First-principles data

| crystal | space group | system | functional | remark | result | measured |
|---|---|---|---|---|---|---|
| tetragonal scheelite BiVO4 | - | started as C2/c | AM05 | doubtful: it includes the strain energy of another functional's geometry | ΔE relative to I41/a -0.020 meV per atom | - |
| ScLuO3 | C2/m | - | DFT (PBE) | - | density 7.170 g/cc; average nearest-neighbor distance ⟨d_NN⟩ 2.138 Å; unit cell dimension a 12.84 Å; b lattice parameter 3.296 Å; c lattice constant 6.422 Å; cell angle beta (conventional cell) 114.1 ° | - |
| RbNaO | P4/nmm | - | PBE+D3(BJ) | doubtful: it includes the strain energy of another functional's geometry | E_form -0.88 eV atom⁻¹ | - |
| ordered Mg0.5Cd0.5Te | P-4m2 | +2.4% uniaxial strain along [001], other dimensions held | DFT (PBE) | doubtful: it includes the strain energy of another functional's geometry | strain energy E_s -5.417 meV per atom | - |
| Tl4O3 | P21/m | - | PBE+D3(BJ) | - | Tl-site bond distance averaged over the first neighbor shell 2.415 Å | - |
| LaScTa2O8 | Cm | - | SevenNet-0 (machine-learned potential) | - | E_form -3.20 eV atom⁻¹ | - |
| ordered Mg0.5Zn0.5Te | P-4m2 | +0.8% biaxial strain in the (110) plane | DFT (PBE) | - | cell volume per atom 32.2 Å³/atom | - |
| ordered Sn0.25Si0.75 | P3m1 | - | DFT (PBE) | - | cell volume per atom 24.0 Å³/atom | - |
| Pt | - | - | r2SCAN+rVV10 | - | density of states within about 0.2 eV of the Fermi energy 1.745 states/eV per atom; average Fermi velocity 4.370 10⁵ m/s | - |
| 2H-GaSb | - | - | PET-MAD-S 1.6+D3(BJ) (machine-learned potential) | - | cell volume per atom 28.4 Å³/atom | - |
| HfTiN | Pmn21 | -1.2% biaxial strain in the (010) plane | DFT (PBEsol) | - | cell volume per atom 13.4 Å³/atom | - |
| PbFCl-type BaFI | - | -2.25% uniaxial strain along [110] | PBE+D3(BJ) | doubtful: it relaxed to a cell whose proportions differ from the given one's by over 8% | cell volume per atom 28.6 Å³/atom | unstrained BaFI (P4/nmm): volume = 28.74 Å³/atom (diffraction) |
| Pt3Ta2Se8 | Pbam | -3% biaxial strain in the (001) plane | SevenNet-0+D3(BJ) (machine-learned potential) | - | strain energy E_s 11.88 meV per atom; mean in-plane stress (negative in compression) -3.213 GPa | - |
| Sm3YFe8P8 | P4/mmm | - | DFT (PBE) | - | cell volume per atom 14.3 Å³/atom | - |
| GeSn2C3 | P3m1 | - | DFT (PBE) | - | density of states within about 0.2 eV of the Fermi energy 0.203 states/eV per atom | - |
| InScAlN3 | Cm | - | DFT (PBEsol) | - | calculated lowest direct bandgap 1.849 eV | - |